formula & symmetry & case & theory & remark & volume [Å³/atom] & experiment \\
\hline
TaVS$_5$ & Pm, #6 & at 3 GPa & GGA-PBE & - & 20.1 & - \\
Ti$_3$Mo$_2$Cu$_5$ & P3m1, #156 & at 15 GPa & r²SCAN & - & 13.0 & - \\
SbBP$_2$ & P3m1, #156 & - & PET-MAD-S 1.6 (machine-learned potential) & - & 19.5 & - \\
zinc-blende GaBi & F$\bar{4}$3m, #216 & - & PBE+D3(BJ) & - & 32.6 & - \\
Mg$_2$VO$_4$ & I4$_1$/amd, #141 & - & PBE+U & - & 10.7 & - \\
PtNiAl3 & P3m1 & - & r²SCAN & - & 14.8 & - \\
In2GaAlN4 & I-4 & - & GGA-PBE & - & 13.4 & - \\
TiMoGe$_4$ & P2/c, #13 & - & MACE-MPA-0 (machine-learned potential) & - & 15.8 & - \\
Nb2GaC MAX phase & P63/mmc & - & GGA-PBE & - & 14.6 & - \\
Sc$_4$AlN$_5$ & I4/mmm, #139 & at 2.5 GPa & GGA-PBE & - & 10.8 & - \\
SiO$_2$ & P6$_3$22, #182 & -0.75% biaxial strain in the (11-20) plane & r²SCAN & - & 15.5 & unstrained SiO2 (P3221): volume 13.03 Å³/atom (diffraction) \\
CaTl$_2$Si$_2$ & P4mm, #99 & +1% biaxial strain in the (110) plane & GGA-PBE & - & 30.4 & - \\
ZrS$_2$ & P$\bar{3}$m1, #164 & -2.25% biaxial strain in the (0001) plane & PBE+D3(BJ) & - & 21.0 & - \\
WMoS$_2$Se$_2$ & Pm, #6 & -3% biaxial strain in the (001) plane & SevenNet-l3i5+D3(BJ) (machine-learned potential) & - & 17.5 & - \\
Fe2Co3Ag3 & Pmmm & - & GGA-PBE & - & 13.8 & - \\
Ni$_4$Si$_3$Ge & Pm, #6 & -1.5% biaxial strain in the (001) plane & PET-OMat-S (machine-learned potential) & - & 12.3 & - \\
Sn3GeSi2N8 & Pm & at 2 GPa & LDA & - & 12.9 & - \\
ZnIn$_2$O$_4$ & Pnma, #62 & - & MACE-MPA-0 (machine-learned potential) & - & 13.6 & - \\
PdNi$_3$Ti$_2$Si$_2$ & Pmm2, #25 & - & PET-OMat-S (machine-learned potential) & - & 12.9 & - \\
W$_3$MoS$_2$Se$_6$ & P3m1, #156 & -3% uniaxial strain along [1-100] & PBE+D3(BJ) & - & 18.8 & - \\
GaInO$_3$ & R$\bar{3}$, #148 & - & GGA-PBE & - & 11.6 & GaInO3 (P63/mmc): volume 11.42 Å³/atom (diffraction) \\
SrTiO3 & Amm2 & +1.6% uniaxial strain along [100] & GGA-PBEsol & - & 11.9 & unstrained SrTiO3 (Pm-3m): volume 11.91 Å³/atom (diffraction) \\
TiO2(B) & C2/m & +3% biaxial strain in the (001) plane & rigid-ion Morse (force field) & doubtful: it relaxed to a cell whose proportions differ from the given one's by over 8% & 12.5 & unstrained TiO2 (P42/mnm): volume 10.39 Å³/atom (diffraction) \\
Pb$_3$ZrTi$_2$O$_9$ & Pmm2, #25 & -0.8% biaxial strain in the (001) plane & PET-OMat-S (machine-learned potential) & - & 14.4 & - \\
wurtzite CuCl & P63mc & +0.5% biaxial strain in the (0001) plane & SevenNet-l3i5 (machine-learned potential) & - & 19.8 & unstrained CuCl (P63mc): volume 21.25 Å³/atom (diffraction) \\
CuNi$_7$ & Fm$\bar{3}$m, #225 & - & r²SCAN & - & 10.6 & - \\
RbHg$_4$As$_3$ & P4/mmm, #123 & - & GGA-PBE & - & 27.6 & - \\
Pb$_4$SnTe$_5$ & C2/m, #12 & +0.5% biaxial strain in the (100) plane & MACE-MPA-0 (machine-learned potential) & - & 35.1 & - \\
Al2 Ga1 In1 N4 & Pm & -2.4% isotropic strain within the (010) plane & PET-MAD-S 1.6 (machine-learned potential) & - & 11.5 & - \\
face-centered cubic Mg & - & - & r²SCAN & - & 22.6 & Mg (P63/mmc): volume 23.24 Å³/atom (diffraction) \\
Zn$_6$S$_5$Se & P3m1, #156 & - & PET-MAD-S 1.6+D3(BJ) (machine-learned potential) & - & 19.8 & - \\
Au$_2$S & Pn$\bar{3}$m, #224 & at 3 GPa & GGA-PBEsol & doubtful & 23.6 & Au2S (Pn-3m) at ambient pressure: volume 21.09 Å³/atom (diffraction) \\